Computed values

Mo2NiPt (space group P2/m), 4 + 4 superlattice | PBEsol | calculated energy band gap: 0.00 eV
kotulskite (PdTe) | SCAN | cell volume per atom: 21.2 A^3/atom; vs measured: volume 21.17 Å³/atom (diffraction)